GGA-PBEsol predicts that MgTe [Fm-3m] (at a pressure of 0.5 GPa) has a calculated bandgap energy of 0.4 eV. When MgTe (F-43m) at ambient pressure is measured, the band gap is 3.5 eV (quoted in the Experimental column of Table 1).
HSE06 gives CsIrS2 [P63/mmc] a calculated bandgap energy of 2.2 eV.
evGW@r2SCAN gives BaSrAlGa3O8 [P3] a calculated bandgap energy of 6.3 eV.
rVV10 gives Ti2CrMn2Fe [C2/m] (with the lattice vectors of Zr2CrMn2Fe) (remark: doubtful) a calculated bandgap energy of 0.0 eV.